DFT results

formula	space group	case	theory	remark	result	observed
ordered WS1.5Se0.5	P3m1	neutral Se antisite on the W site (next to 6 S), 24-atom cell, from the pure elements	PBE+D3(BJ)	-	defect formation energy 5.9 eV	-
ZnGePAs	R3m	(11-20) surface plane, 8.0 Å film	optB86b-vdW	-	ionization potential 5.1 eV	-
AlSb	F-43m	(110) surface, 4.4 Å film	GGA-PBEsol	-	electron affinity 3.8 eV	electron affinity 3.65 eV (single crystal, (110) face, photoelectric threshold minus gap)
Mg4S2SeTe	P3m1	neutral Mg vacancy (next to 3 S and 1 Te), 32-atom cell, from the pure elements	SevenNet-l3i5 (machine-learned potential)	-	defect formation energy 3.9 eV	-
K4NiPdAs4	C2/m	-	GGA-PBEsol	doubtful: the gap is so narrow that the bands may be inverted	electron band mass 0.26 m0	-
CdZnO2	P3m1	(11-20) surface, 16.8 Å film	PBEsol0	-	electron affinity 4.5 eV	-
β-diniobium nitride	-	Ta incorporated on the Nb sublattice, 5.56% Ta	GGA-PBEsol	-	D(E) averaged from about 0.4 eV below to about 0.4 eV above EF 0.413 states/eV per atom	-
Ni2AgSn	Fm-3m	(110) surface plane, 8.6 Å film	PET-MAD-S 1.6 (machine-learned potential)	-	surface energy γ 1.2 J/m2	-
RbSrCO3F	P-6m2	(11-20) surface plane, 13.2 Å film	r2SCAN meta-GGA	-	theoretical direct band gap 4.290 eV	-
cubic barium fluoride	Fm-3m	(111) surface plane, 14.4 Å film	GGA-PBEsol	-	theoretical direct band gap 6.170 eV	bulk BaF2 (fluorite, Fm-3m): smallest direct gap 11.0 eV (single crystal, Γ15-Γ1 interband transition, above exciton peak, reflection spectra)
ordered Zn0.75Cd0.25Cl2	R-3m	neutral vacant Cl site (next to 1 Cd and 2 Zn), 24-atom cell	DFT-LDA	doubtful: a missing or small moment may come from starting with too little spin, or none	theoretical widest band gap in the vicinity of the Fermi level 1.786 eV; theoretical gap between the highest occupied and lowest unoccupied levels 0.000 eV	-
lanthanum monoselenide (LaSe)	-	thin film exposing the (110) face, about 8 Å thick, with Y for the outermost La	r2SCAN+SOC	-	work function Φ 2.9 eV	-
half-Heusler TiPtGe	-	(110) surface plane, 8.3 Å film	GGA-PBE	-	ionization potential 4.0 eV	-
zinc-blende Si0.5Ge0.5	F-43m	-	revTPSS	doubtful: it includes the strain energy of another functional's geometry	ΔEf 0.0 eV per atom	-
lithium gallium sulfide (LiGaS2)	-	thin film exposing the (11-20) face, about 8 Å thick (on the ordered crystal's own axes), with O for the outermost S	GGA-PBEsol	-	theoretical band gap 2.2 eV	-
YbMg2Sb2	P-3m1	-	GGA-PBEsol	-	average volume per atom 27 Å3/atom	volume 28.24 Å³/atom (diffraction)
ilmenite-type MgGeO3	R-3	-	MACE-MPA-0 (machine-learned potential)	-	average volume per atom 10 Å3/atom	volume 9.67 Å³/atom (diffraction)
Ru3Sb	Pm-3m	(111) surface plane, 4.5 Å film	RPBE	-	D(E) averaged from about 0.2 eV below to about 0.2 eV above EF 1.630 states/eV per atom	-
LaTe3	-	sheet	WC	-	work function Φ 5.3 eV	-
Mo3Te4Se2	-	two-dimensional structure	Stillinger-Weber (force field)	doubtful: the cell and its end members may not have kept one structure	ΔE_mix vs. isostructural 2D MoTe2 and 2D MoSe2 15.99 meV atom⁻¹	-
Pb2HfTiO6	I4/m	-	GGA-PBEsol	doubtful	electron band mass 0.81 m0	-
ordered MoS1.5Se0.5	Cm	-	r2SCAN+D3(BJ)	-	average volume per atom 18 Å3/atom	-
ScSi2TaO8	I-4m2	Sb incorporated on the Si sublattice (site 2 of 2), 1 in 6	GGA-PBE	-	total magnetic moment per cell 0.999 μ_B; max. atomic spin moment ms 0.187 μ_B	-
Bi4Sb2Te9	C2/m	-	PBE+D3(BJ)	-	average volume per atom 33 Å3/atom	-